{"formula": "orthorhombic TaCrN₂", "sg": "Pmm2", "xc": "PBE", "electronic density of states near the Fermi level (within about 0.2 eV) [states/eV per atom]": 0.460, "average band velocity magnitude at E_F [10⁵ m/s]": 2.541}
{"formula": "monoclinic ordered W₀.₅Mo₀.₅GeSi", "sg": "Cm", "case": "ε_biax = -2% in the (010) plane", "xc": "PBE", "maximum first-shell Mo–neighbour separation r_max [Å]": 2.714, "lattice strain perpendicular to the (010) planes [%]": 1.114}
{"formula": "dhcp palladium", "xc": "LDA", "remark": "without LO-TO splitting", "highest-frequency Γ mode without LO–TO splitting [cm-1]": 240}
{"formula": "rhombohedral B₄NPSb₂", "sg": "R3m", "case": "at 1 GPa", "xc": "r2SCAN", "calculated energy band gap [eV]": 0.0}
{"formula": "Ti3SiO8", "sg": "C2/m", "case": "on the lattice of Sn3SiO8", "xc": "PBEsol", "calculated smallest direct gap [eV]": 1.249}
{"formula": "monoclinic Nb₂CN", "sg": "C2/m", "case": "ε_biax = -4.5% in the (001) plane", "xc": "PBE", "lattice parameter a [Å]": 9.520, "cell length b [Å]": 4.235, "c-axis length [Å]": 6.552, "calculated density [g/cm³]": 8.434, "average nearest-neighbour interatomic distance [Å]": 2.119, "minimum distance from N to its nearest neighbors [Å]": 2.118}
{"formula": "orthorhombic lead metastannate", "sg": "Cmcm", "xc": "PBE+D3(BJ)", "lowest optical phonon frequency at Γ (imaginary shown as negative) [cm-1]": 46.95}
{"formula": "monoclinic CoAu₂Cu", "sg": "C2/m", "xc": "EAM (force field)", "mean atomic volume [A^3/atom]": 14}
{"formula": "Ca3Ga2O5Cl2", "sg": "I4/mmm", "case": "+2% uniaxial strain along [110], other dimensions held", "xc": "PBE+D3(BJ)", "calculated smallest direct gap [eV]": 3.074}
{"formula": "LiCSe2", "sg": "P21/c", "xc": "PBEsol", "mean atomic volume [A^3/atom]": 20}
{"formula": "tetragonal Cu₂GaBS₄", "sg": "I-4", "xc": "PBEsol", "calculated smallest direct gap [eV]": 1.569}
{"formula": "tetragonal Pt₂TlZn", "sg": "P4/mmm", "case": "constrained to the Pt₂CdZn lattice", "xc": "vdW-DF", "electronic density of states near the Fermi level (within about 0.2 eV) [states/eV per atom]": 0.386, "average band velocity magnitude at E_F [10⁵ m/s]": 6.063}
{"formula": "hexagonal-diamond germanium", "sg": "P6₃/mmc", "case": "shear strain of +3.6% between the [11-20] and [0001] directions", "xc": "r2SCAN", "remark": "without LO-TO splitting", "highest-frequency Γ mode without LO–TO splitting [cm-1]": 299, "observed": "unstrained Ge (4-layer polytype, P63/mmc): highest zone-centre phonon = 299 cm⁻¹ (powder, Raman)"}
{"formula": "tetragonal Fe₂Co₃Ni₂", "sg": "I4mm", "case": "under uniaxial strain of +3.6% in the [110] direction, other dimensions fixed", "xc": "PBE", "electronic density of states near the Fermi level (within about 0.2 eV) [states/eV per atom]": 1.006, "degree of spin polarisation around E_F [%]": -65.32, "maximum local spin moment [μB]": 2.619, "E_strain [meV atom⁻¹]": 9.895, "uniaxial stress (+ tensile, − compressive) [GPa]": 7.597}
{"formula": "B2 YZn", "sg": "Pm-3m", "case": "ε_biax = +1% in the (111) plane", "xc": "PBE", "remark": "without LO-TO splitting", "highest-frequency Γ mode without LO–TO splitting [cm-1]": 156}
{"formula": "Pb3SeTe2", "sg": "P-6m2", "xc": "rev-vdW-DF2", "bulk modulus K [GPa]": 40}
{"formula": "MgCo2Sn2S2", "sg": "C2/m", "case": "-3% biaxial strain in the (001) plane", "xc": "PBE", "mean atomic volume [A^3/atom]": 17}
{"formula": "Ca2Sn", "sg": "P63/mmc", "xc": "PBE", "electronic density of states near the Fermi level (within about 0.2 eV) [states/eV per atom]": 0.128}
{"formula": "hexagonal ordered Co₂Ge₀.₅Sn₀.₅", "sg": "P-6m2", "xc": "PBE", "total magnetic moment per atom [μB/atom]": 0.4}
{"formula": "trigonal MoVSeTe₃", "sg": "P3m1", "xc": "rev-vdW-DF2", "mean atomic volume [A^3/atom]": 24}
{"formula": "monoclinic ordered Sn₀.₁₂₅Si₀.₈₇₅", "sg": "Cm", "xc": "PBEsol", "mean atomic volume [A^3/atom]": 22}
{"formula": "trigonal Hf₂ZrS₆", "sg": "P-3m1", "case": "uniaxially strained by +0.75% along [1-100]", "xc": "PBE+D3(BJ)", "average lateral strain [%]": -0.127}
{"formula": "rhombohedral CoMn", "sg": "R-3m", "case": "shear strain of +1.2% between the [11-20] and [0001] directions", "xc": "MEAM (force field)", "E_strain [meV atom⁻¹]": 0.273, "shearing stress (τ) [GPa]": 0.632}
{"formula": "tetragonal Ba₄As₂O", "sg": "I4/mmm", "case": "constrained to the Ba₄Sb₂O lattice", "xc": "HSE06@PBE", "calculated smallest direct gap [eV]": 1.413}